CoF6FeNa (P42nm) / PBE+U / total magnetic moment per atom: 0.22 μ_B/atom
GeTi3O8 (P312), -4.5% uniaxial strain along [0001], other dimensions held / GFN1-xTB (tight binding) / computed energy band gap: 3.31 eV
N2NbTi (C2/m), (001) plane strained biaxially by -2% / MACE-MPA-0 (machine-learned potential) / volume per atom: 10.0 A^3/atom
tetragonal rutile vanadium dioxide, (001) plane strained biaxially by -1.2% / DFT (PBE) / lattice strain Δd/d_0 of the (001) planes: 0.846 %
AlGa2NP2 (Imm2) / SevenNet-0 (machine-learned potential) / E_form: -0.41 eV/atom
AlCu (P4/mmm), -1.5% uniaxial strain along [110] / EAM (force field) (remark: doubtful: it relaxed to a cell whose proportions differ from the given one's by over 8%) / volume per atom: 12.6 A^3/atom [measured: unstrained AlCu (C2/m): volume = 14.03 Å³/atom (diffraction)]
O4TiW (Pnc2), under uniaxial strain of -0.8% in the [100] direction / PET-OMAD-S (machine-learned potential) / strain energy: 0.517 meV per atom / uniaxial stress (tension positive): -1.865 GPa
AgCo2CuNb2 (Pmma), [100]–[010] shear strain: +4.5% / r²SCAN+rVV10 / computed energy band gap: 0.00 eV